Computed values

EAM (force field) run on fcc titanium, biaxial ε∥ = +1.5%, (110) plane finished: volume per atom = 18.2 A^3/atom; vs measured: unstrained Ti (P63/mmc): volume = 17.66 Å³/atom (diffraction)
PBEsol run on ordered In0.4Ga0.2Al0.4P in Cm, biaxial ε∥ = +1.5%, (100) plane finished: cell parameter a = 13.17 angstrom, b lattice parameter = 4.032 angstrom, lattice constant c = 9.893 angstrom, crystal density = 3.726 g/cm³, mean distance to the closest neighbouring atom = 2.411 angstrom, shortest In–X distance (X in the first shell) = 2.530 angstrom